Within DFT (r2SCAN), tetragonal Cd2S4Si (space group I-4, tetragonal) is found to have an E_f of -0.8 eV per atom.
Within DFT (r2SCAN), rhombohedral F6MgPt (space group R-3, rhombohedral) is found to have an E_f of -2.4 eV per atom.
Experimentally, InSb (F-43m) has a formation enthalpy of -30.5 kJ/mol (298.15 K). Within r²SCAN+rVV10, beta-Sn-type indium antimonide is found to have an E_f of 0.0 eV per atom.
Within DFT (PBE), RbLuO2 (space group P63/mmc) is found to have an E_f of -2.6 eV per atom.
Experimentally, TlAgS (phase not stated) has a formation enthalpy of -73.3 kJ/mol (298 K, EMF). TlAgS (space group P4/nmm) was studied in r²SCAN+rVV10, where its E_f equals -0.3 eV per atom.
Within DFT (r2SCAN), Fe(OH)Cl2·H2O (space group P1) is found to have an E_f of -1.1 eV per atom.
Within DFT (PBE), hexagonal B3Be4Ni3 (space group P6_3mc, hexagonal) is found to have an E_f of -0.2 eV per atom.
Within r²SCAN+rVV10, Cs3Tl2Cl5 (space group I4/m) is found to have an E_f of -1.9 eV per atom.
hexagonal As2Gd2Pt (space group P6_3/mmc, hexagonal) was studied in DFT (r2SCAN), where its E_f equals -1.5 eV per atom.
GdRh6Sb4 (space group P-6m2) was studied in DFT (r2SCAN), where its E_f equals -0.6 eV per atom.
tetragonal GaO6OsSr2 (space group P4/mmm, tetragonal) was studied in DFT (r2SCAN), where its E_f equals -2.3 eV per atom.
orthorhombic B2C2Mg (space group Pbcn, orthorhombic) was studied in DFT (PBE), where its E_f equals -0.1 eV per atom.
tetragonal In2MgPo4 (space group I-4, tetragonal) was studied in r²SCAN+rVV10, where its E_f equals -0.4 eV per atom.
In experiments on Na2WO4 (Fd-3m), the formation enthalpy is -370.2 kcal/mol (298 K). cubic sodium tungstate (space group Fd-3m, cubic) was studied in hybrid DFT (HSE06), where its E_f equals -2.2 eV per atom.
TiCoGe (space group Pnma) was studied in DFT (r2SCAN), where its E_f equals -0.6 eV per atom.
Within r²SCAN+rVV10, Fe2Ga2S5 (space group P63/mmc) is found to have an E_f of -0.7 eV per atom.
monoclinic FeLa3O5 (space group Cm, monoclinic) was studied in r²SCAN+U, where its E_f equals -3.2 eV per atom.
cubic Fe5Ir3 (space group Im-3m, cubic) was studied in DFT (PBE), where its E_f equals 0.0 eV per atom.
When CrF4 (P42/mnm) is measured, the formation enthalpy is -1203 kJ/mol (give or take 0.027, at 298 K, from gas-phase and heterogeneous equilibria). CrF4 (space group C2) was studied in r²SCAN+U, where its E_f equals -2.5 eV per atom.
Within r²SCAN+U+rVV10, Mn(HCO2)2 (space group P21/c) is found to have an E_f of -1.2 eV per atom.
In the lab, CuBr2 (C2/m) shows a formation enthalpy of -32.6 kcal/mol. tetragonal copper(II) bromide (space group I-4, tetragonal) was studied in rev-vdW-DF2, where its E_f equals -0.2 eV per atom.
tetragonal PSeTh (space group P4/nmm, tetragonal) was studied in DFT (r2SCAN), where its E_f equals -1.6 eV per atom.
Within r²SCAN+U, orthorhombic F4NiV (space group Cmmm, orthorhombic) is found to have an E_f of -2.7 eV per atom.
Within DFT (PBE), tetragonal DyMg7 (space group P4/mmm, tetragonal) (NM calculation) is found to have an E_f of 0.0 eV per atom.